DFT results

Calculations on C16H24F4CuN2 (space group C2) with HSE06+D3 yield a net magnetization of 0.02 Bohr magnetons per atom.
With r²SCAN, we obtain for Pb2ZnS3 (space group Immm) a volume per atom of 23.1 Å³ per atom.
With TASK, we obtain for 9R-BaRuO3 (space group R-3m) (uniaxially strained by +1.5% along [1-100]) a density of states within about 0.4 eV of the Fermi energy of 0.572 states/eV per atom.
Calculations on Ni2PtAl3 intermetallic (space group P3m1) ((10-10) in-plane biaxial strain of +1%) with r2SCAN+SOC yield a density of states within about 0.2 eV of the Fermi energy of 0.466 states/eV per atom.
With Stillinger-Weber (force field), we obtain for Hg5Se4Te (space group R3m) a lowest zone-center optical phonon frequency (negative if imaginary) of 24.30 1/cm.
With HSE06, we obtain for Pd10InHgSe2 (palladium indium mercury selenide) (space group I4/mmm) a density of states within about 0.4 eV of the Fermi energy of 0.231 states/eV per atom.
Calculations on BaPdPb3 intermetallic (space group I4mm) with HSE06 yield an enthalpy of formation of -0.58 eV/atom.
Calculations on Mn (space group P63/mmc) with MEAM (force field) yield a volume per atom of 12.5 Å³ per atom. Experiment gives Mn (I-43m) a volume of 12.21 Å³/atom (298 K, diffraction).
Calculations on CuAlTe2 (copper aluminum telluride) (space group I-42d) (uniaxially strained by -2.25% along [001]) with PBEsol+D3 yield a calculated min. direct gap of 1.033 eV. When unstrained CuAlTe2 (chalcopyrite, I-42d) is measured, the band gap is 2.06 eV (300 K).
Calculations on C26H12Br4GaS14 (space group P2_1/m) ((001) in-plane biaxial strain of -0.8%) with r2SCAN+D3(BJ) yield an a of 6.945 angstrom, a unit-cell edge length b of 35.06 angstrom, a unit-cell parameter c of 7.630 angstrom, a theoretical density of 2.155 g/cm3, an average distance from each atom to its closest neighbor of 1.424 angstrom and a minimum first-shell coordination distance d_min of Br of 2.330 angstrom. In experiments on C26H12Br4GaS14 (P21/m), a = 7.073, b = 35.602, c = 7.661 Å (single crystal, 298.1 K, single-crystal X-ray diffraction, on the paper's own axes).
Calculations on Zr3Ta5N6 (zirconium tantalum nitride) (space group C2/m) with r²SCAN yield a density of states within about 0.4 eV of the Fermi energy of 0.420 states/eV per atom, a G_H of 121.7 GPa, a Young's modulus (Voigt–Reuss–Hill average) of 318.8 GPa, a ν_VRH of 0.309, a polycrystalline longitudinal sound velocity of 6.060 km s⁻¹ and a S-wave velocity of the polycrystalline material of 3.183 km s⁻¹.
Calculations on high-temperature La2WO6 (-2.25% (001) biaxial strain, out-of-plane dimension fixed) with optB88-vdW yield a harmonic mean of the directional hole effective masses of 2.573 m₀, an E_strained − E_unstrained of 14.08 meV atom⁻¹ and a direction-averaged in-plane stress σ_ip (positive for tension) of -6.763 GPa.
Calculations on Pb3ZrTi2O9 (lead zirconium titanium oxide) (space group Pm) (uniaxially strained by +0.8% along [001]) with B3LYP yield a calculated min. direct gap of 3.856 eV.
With rev-vdW-DF2, we obtain for fcc Ar a calculated min. direct gap of 8.467 eV. Experiment gives it a band gap of 14.19 eV (fcc).
With r2SCAN+rVV10, we obtain for C4Cl3CoO4Ge (space group R3) an enthalpy of formation of -0.86 eV/atom.
Calculations on InGeTe3 (space group P-31m) with evGW0@r2SCAN yield a calculated E_g of 1.01 eV.